{"formula": "SiBr3", "sg": "C2/m, #12", "case": "shear strain of +3.38% between the [100] and [010] directions", "xc": "r2SCAN+D3(BJ)", "mean distance to the nearest neighbour [Å]": 2.202, "shortest distance from Si to its first shell of neighbours [Å]": 2.200, "longest distance from Si to its first shell of neighbours [Å]": 2.326}
{"formula": "CuPt-ordered GaAlAs2", "case": "uniaxial strain ε = -1.5% along [1-100]", "xc": "PET-OMat-S (machine-learned potential)", "volume [Å³ per atom]": 23.5}
{"formula": "sodium zinc bromide Na2ZnBr4", "sg": "Pnma, #62", "case": "biaxial ε∥ = -1.5%, (001) plane", "xc": "PET-OMat-S (machine-learned potential)", "energy relative to the unstrained cell [meV/atom]": 0.961, "mean in-plane stress, positive in tension [GPa]": -0.335}
{"formula": "ruthenium platinum nickel germanide Ru3PtNi3Ge4", "sg": "P3m1, #156", "xc": "MACE-MPA-0 (machine-learned potential)", "bulk modulus [GPa]": 195}
{"formula": "strontium iron oxide Sr2Fe2O5", "sg": "P4/mmm, #123", "xc": "SevenNet-l3i5 (machine-learned potential)", "shear modulus (Hill average) [GPa]": 55.24, "Young's modulus (Hill average) [GPa]": 142.6, "elastic constant C11 [GPa]": 225.1, "elastic constant C12 [GPa]": 48.88, "elastic constant C13 [GPa]": 69.33, "elastic constant C33 [GPa]": 199.4}
{"formula": "Ge2Sb2S5", "sg": "Cm, #8", "case": "biaxial ε∥ = -1%, (001) plane", "xc": "DFT-PBEsol", "energy relative to the unstrained cell [meV/atom]": 2.079, "mean in-plane stress, positive in tension [GPa]": -1.339}
{"formula": "Mo2SSe3", "sg": "P-6m2, #187", "xc": "GFN1-xTB (tight binding)", "remark": "doubtful: it relaxed to a cell whose proportions differ from the given one's by over 8%", "volume [Å³ per atom]": 19.6}
{"formula": "gallium hafnium oxide Ga4HfO8", "sg": "C2/m, #12", "xc": "rSCAN", "calculated band gap [eV]": 3.52}
{"formula": "AuTeI", "sg": "P2_1/c, #14", "case": "biaxial ε∥ = +3%, (010) plane", "xc": "PBE0@PBE", "calculated smallest direct gap [eV]": 2.108, "experiment": "unstrained AuTeI (P21/c): optical gap 0.9 eV (approximate value, spectral reflectance)"}
{"formula": "In6P5As", "sg": "P-4m2", "xc": "GFN1-xTB (tight binding)", "remark": "without LO-TO splitting", "highest zone-center phonon frequency [cm⁻¹]": 354}
{"formula": "CuIn", "sg": "P3m1", "xc": "DFT-PBE", "density of states within about 0.2 eV of the Fermi level [states/eV per atom]": 0.387, "mean Fermi velocity [10⁵ m/s]": 8.776}
{"formula": "zirconium tin selenide Zr2Sn3Se10", "sg": "C2/m, #12", "case": "(100) plane strained biaxially by +3%, remaining dimensions unchanged", "xc": "PBE+D3(BJ)", "density of states within about 0.4 eV of the Fermi level [states/eV per atom]": 0.266, "energy relative to the unstrained cell [meV/atom]": 14.71, "mean in-plane stress, positive in tension [GPa]": 2.943}
{"formula": "orthorhombic-I ZrO2", "xc": "rigid-ion Morse (force field)", "energy relative to the fluorite structure [meV/atom]": -5.65}
{"formula": "iron tin lead silicide Fe6SnPb2Si3", "sg": "P3m1, #156", "xc": "PET-OMat-S (machine-learned potential)", "shear modulus (Hill average) [GPa]": 53.76, "Young's modulus (Hill average) [GPa]": 138.5, "elastic constant C11 [GPa]": 187.1, "elastic constant C12 [GPa]": 93.53, "elastic constant C13 [GPa]": 51.99, "elastic constant C33 [GPa]": 210.9}
{"formula": "cubic SrVO3", "sg": "Pm-3m", "xc": "DFT-PBE", "density of states within about 0.2 eV of the Fermi level [states/eV per atom]": 0.344}
{"formula": "indium aluminum oxide InAlO3", "sg": "R32, #155", "xc": "DFT-PBEsol", "volume [Å³ per atom]": 10.8}
{"formula": "Sr2InPO6", "sg": "P4/mmm, #123", "xc": "AM05", "calculated smallest direct gap [eV]": 1.782}
{"formula": "33R-SiC", "case": "uniaxial strain ε = +0.8% along [0001]", "xc": "DFT-r2SCAN", "hole mass (harmonic mean over directions) [m_e]": 0.683, "energy relative to the unstrained cell [meV/atom]": 1.158, "uniaxial stress, positive in tension [GPa]": 4.467, "experiment": "unstrained SiC (phase not stated): hole mass 1 m_e (mean value)"}
{"formula": "L12 Ag3In", "xc": "WC+SOC", "density of states within about 0.2 eV of the Fermi level [states/eV per atom]": 0.300, "mean Fermi velocity [10⁵ m/s]": 12.29}
{"formula": "scandium aluminum nitride Sc5Al3N8", "sg": "R-3m, #166", "xc": "r2SCAN+rVV10", "calculated smallest direct gap [eV]": 1.940}
{"formula": "tungsten molybdenum oxide W3MoO12", "sg": "Amm2, #38", "case": "uniaxial strain ε = -2% along [100]", "xc": "PET-MAD-S 1.6 (machine-learned potential)", "volume [Å³ per atom]": 13.9}
{"formula": "Ti-Cu-Al compound TiCuAl", "sg": "P3m1, #156", "xc": "DFT-PBEsol", "volume [Å³ per atom]": 14.4}
{"formula": "thiospinel CuIr2S4", "sg": "Fd-3m, #227", "xc": "PET-OMat-S (machine-learned potential)", "volume [Å³ per atom]": 17.4, "experiment": "volume 17.05 Å³/atom (295 K, diffraction)"}
{"formula": "GeSi3", "sg": "P2/m, #10", "xc": "DFT-PBEsol", "shortest distance from Ge to its first shell of neighbours [Å]": 2.387, "longest distance from Ge to its first shell of neighbours [Å]": 2.441}